Q: What does AM05 give for rhombohedral C<sub>4</sub>Ge<sub>3</sub>Ti (R3m)?
A: The calculated smallest direct gap is 1.694 eV.

Task: estimate the HSE result for trigonal Al<sub>2</sub>InPSb<sub>2</sub> (P3m1).
Answer: calculated smallest direct gap 0.324 eV

Q: What does GW (G₀W₀@HSE06) give for tetragonal ordered ZrSi<sub>0.5</sub>Ge<sub>0.5</sub>O<sub>4</sub> (I-4m2) ((110)-plane biaxial strain: +1%)?
A: The calculated smallest direct gap is 7.564 eV.

Task: estimate the RS-DDH result for trigonal Hf<sub>2</sub>SSe<sub>5</sub>Sn (P3m1) (+1.6% [11-20] uniaxial strain).
Answer: calculated smallest direct gap 1.748 eV

Task: estimate the HSE result for Zn3V2O8 (P-1).
Answer: calculated smallest direct gap 4.474 eV
Experimentally, Zn3V2O8 (Cmce) has a band gap of 2.96 eV (powder, UV-vis absorption edge with integrating sphere).

Task: estimate the GW (G₀W₀@r2SCAN) result for tetragonal ordered Ba<sub>0.8</sub>Sr<sub>0.2</sub>O (I4/m).
Answer: calculated smallest direct gap 3.487 eV

Task: estimate the TASK result for rhombohedral PbS<sub>2</sub>Sr (R-3m).
Answer: calculated smallest direct gap 3.109 eV

Task: estimate the GGA-PBEsol result for cubic AlCoLiV (F-43m) ((001)-plane biaxial strain: -2.4%) (remark: doubtful: the gap is so narrow that the bands may be crossed or inverted).
Answer: calculated smallest direct gap 0.789 eV